With WC, we obtain for the rutile TiO2(100) surface (4.6 Å film) an ionisation energy of 8.0 eV. Measurements on TiO2 (P42/mnm) find an ionisation energy of 7.57 eV (single crystal, (001) face, UPS work function plus XPS valence-band edge). Calculations on the In2GaAlN4(11-20) surface (P3m1) (5.1 Å film) with PBE yield an ionisation energy of 5.2 eV. Calculations on the GaPO4(100) surface (I-4) (7.4 Å film) with PBEsol yield an ionisation energy of 8.6 eV. With HSE06@PBE, we obtain for the (110) surface of β-Y2Si2O7 (C2/m) (16.1 Å film) an ionisation energy of 7.7 eV. With PBE0@PBE, we obtain for the monoclinic HfO2(010) surface (5.2 Å film) an ionisation energy of 5.5 eV. Calculations on a two-dimensional (2D) nanosheet of GeSb2Se2Te2 (R3m) (1 layer) with rev-vdW-DF2 (remark: doubtful) yield an ionisation energy of 6.0 eV. With PW91, we obtain for the alpha-CdSO4(100) surface (Pmn21) (6.6 Å film) an ionisation energy of 7.7 eV. Calculations on the (110) surface of zinc-blende GaBi (F-43m) (9.1 Å film) with WC yield an ionisation energy of 3.9 eV. With rev-vdW-DF2, we obtain for a two-dimensional (2D) nanosheet of ZrSn2Se6 (C2/m) (1 layer) an ionisation energy of 6.0 eV. Calculations on the Cd3SSe2(100) surface (I-4m2) (8.6 Å film) with PBE yield an ionisation energy of 5.8 eV. Calculations on the Zn2SSe(10-10) surface (P63mc) (13.4 Å film) with PBEsol yield an ionisation energy of 5.5 eV. Calculations on a two-dimensional (2D) nanosheet of GeAs with HSE06 yield an ionisation energy of 5.6 eV. With PBE+D3(BJ), we obtain for a sheet of Pd3P2S8 (P-3m1) (3 layers) an ionisation energy of 6.2 eV. Calculations on a two-dimensional (2D) nanosheet of portlandite CaH2O2 (3 layers) with PBE0@PBE yield an ionisation energy of 6.6 eV. With PBE+D3(BJ), we obtain for a sheet of PtO2 (P63mc) (5 layers) (remark: doubtful) an ionisation energy of 6.8 eV. With rev-vdW-DF2, we obtain for a two-dimensional (2D) nanosheet of Mo4S5SeTe2 (Cm) (1 layer) (remark: doubtful) an ionisation energy of 5.3 eV. With HSE06@PBE, we obtain for the Cd2ZnS2Se(100) surface (I-4m2) (4.1 Å film) an ionisation energy of 6.2 eV. Calculations on a two-dimensional (2D) nanosheet of Ga2TeS with PBE+D3 (remark: doubtful) yield an ionisation energy of 5.4 eV. With HSE06, we obtain for a two-dimensional (2D) nanosheet of Tl2Ti2AsPSe10 (Cm) (2 layers) an ionisation energy of 6.1 eV. With LDA, we obtain for a two-dimensional (2D) nanosheet of B3P2N (Cmcm) (2 layers) an ionisation energy of 4.7 eV. With r2SCAN, we obtain for the alpha-NaFeO2(11-20) surface (9.2 Å film) (remark: not the ground state) an ionisation energy of 3.6 eV. Calculations on the BiTaTe4(100) surface (Pmn21) (7.7 Å film) with PBE yield an ionisation energy of 4.8 eV. Calculations on a sheet of MnP2SnS6 (C2) (2 layers) with rev-vdW-DF2 yield an ionisation energy of 5.6 eV. With WC, we obtain for the HfC(0001) surface (P63/mmc) (11.6 Å film) an ionisation energy of 4.0 eV. With PBEsol, we obtain for the HgZn2Se3(100) surface (Imm2) (4.1 Å film) an ionisation energy of 5.6 eV. Calculations on a two-dimensional (2D) nanosheet of GeBiSbTe4 (R3m) (2 layers) with r2SCAN+rVV10 (remark: doubtful) yield an ionisation energy of 4.8 eV. Calculations on the (100) surface of NaLiAsPN4 (I-4) (9.9 Å film) with revPBE yield an ionisation energy of 4.2 eV. With HSE06@PBE, we obtain for the (10-10) surface of wurtzite ZnO (P63mc) (8.4 Å film) an ionisation energy of 7.3 eV. In experiments on the (10-10) surface of ZnO (P63mc), the ionisation energy is 8 eV ((10-10) face). Calculations on the (110) surface of β-Cu2P2O7 (C2/m) (10.4 Å film) with r2SCAN yield an ionisation energy of 6.9 eV. Calculations on a two-dimensional (2D) nanosheet of MoS2 with HSE06 yield an ionisation energy of 6.4 eV. With PBEsol, we obtain for the monoclinic ZrO2(001) surface (5.2 Å film) an ionisation energy of 7.1 eV. Calculations on a sheet of 4H-SnS2 (P63mc) (2 layers) with PBE+D3(BJ) yield an ionisation energy of 6.7 eV. In the lab, SnS2 (P-3m1) shows an ionisation energy of 6.44 eV (single crystal, 300 K, slight surface contamination, possible band bending, XPS).